First-principles data

Cu2InGaO4 in P2/m
functional: mBJ
remark: doubtful
hole mass (harmonic mean over directions): 1.384 m_e

sodium indium double tungstate in P3̄m1
functional: r²SCAN
mean electron mass: 1.88 electron masses

TiMgCu₂S₂Se₂ in Fmm2
functional: GGA-PBEsol
remark: without LO-TO splitting
top optical phonon: 407 cm⁻¹

Ba₄SeS₂Te in Pmmm
functional: MACE-MPA-0 (machine-learned potential)
volume: 37.3 Å³ per atom

Al₂PtCo₂La in Cccm
functional: GGA-PBEsol
mean distance from Co to its 8 nearest neighbours: 2.569 Å

SrSF6 in C2/m
functional: GGA-PBEsol
energy of formation: -2.36 eV per atom

Au₅W in Cmmm
functional: SCAN+rVV10
remark: doubtful: it includes the strain energy of another functional's geometry
energy of formation: 0.36 eV per atom

BiTeF in P3m1, +0.8% uniaxial strain along [11-20]
functional: HSE06+D3
lattice constant a: 4.169 Å
lattice constant c: 5.096 Å
density: 7.662 g/cm³
mean distance to the nearest neighbour: 2.678 Å
shortest distance from F to its first shell of neighbours: 2.525 Å
longest distance from F to its first shell of neighbours: 2.540 Å

AgRbSb₂S₄ in C2
functional: r²SCANh+SOC
calculated smallest direct gap: 1.856 eV

BeCN2 in I-42d
functional: HSE
calculated smallest direct gap: 5.846 eV

B2 IrAl in Pm-3m
functional: WC
remark: without LO-TO splitting
top optical phonon: 289 cm⁻¹

Co₂SbAsS₂ in P2₁, uniaxial strain ε = +3% along [001]
functional: GGA-PBEsol
energy relative to the unstrained cell: 11.96 meV/atom
uniaxial stress, positive in tension: 8.311 GPa

α-Cr₂Ti
functional: optB86b-vdW
remark: without LO-TO splitting
top optical phonon: 421 cm⁻¹

SrCaAu2Zn in Imm2
functional: r²SCAN
remark: without LO-TO splitting
top optical phonon: 163 cm⁻¹

Rb₃CsBr₃I in Amm2
functional: r²SCAN
volume: 45.8 Å³ per atom

L12-ordered CuAu₃
functional: MS2
volume: 15.8 Å³ per atom
expt.: volume = 15.76 Å³/atom (diffraction)

Cu₂NbTiSi₄ in P4mm
functional: r²SCAN+SOC
density of states within about 0.2 eV of the Fermi level: 0.208 states/eV per atom

Cu₂Pt₂Ba in I4/mmm
functional: r²SCAN
density of states within about 0.2 eV of the Fermi level: 0.373 states/eV per atom
Drude plasma energy (mean over directions): 3.843 eV
Drude plasma energy (in the basal plane): 3.123 eV
Drude plasma energy (along c): 4.979 eV
resistivity times mean free path, ρλ (mean over directions): 19.02 10⁻¹⁶ Ω m²
resistivity times mean free path, ρλ (in the basal plane): 31.82 10⁻¹⁶ Ω m²

Bi₂CeCu₃ in P3̄m1
functional: PBEsol+SOC
density of states within about 0.2 eV of the Fermi level: 1.388 states/eV per atom
largest spin moment on one atom: 0.812 μB
largest orbital moment on one atom, in size: 0.755 μB

Ga9NAs8 in P31m, +2.4% biaxial strain in the (10-10) plane
functional: GGA-PBEsol
remark: doubtful: differences from other cells or methods may come from unequal k-meshes, smearings or other settings; without LO-TO splitting
top optical phonon: 448 cm⁻¹

LaY in P3̄m1
functional: r²SCAN
volume: 35.7 Å³ per atom

TiHfN₂S in I4mm
functional: SevenNet-0 (machine-learned potential)
highest zone-centre vibration of the computed cell: 735.2 cm⁻¹

Mo₈W in I4/mmm, +1.2% biaxial strain parallel to (100)
functional: EAM (force field)
lowest optical phonon at the zone centre (negative if imaginary): 118.2 cm⁻¹

TaAl in P4/nmm
functional: r²SCAN
resistivity from phonons at 300 K (in the basal plane): 18.51 μΩ cm
resistivity from phonons at 300 K (along c): 28.80 μΩ cm
electron-phonon coupling constant λ: 0.508
electrons' mean free path at 300 K: 5.654 nm
expt.: TaAl (phase not stated): resistivity = 27 μΩ cm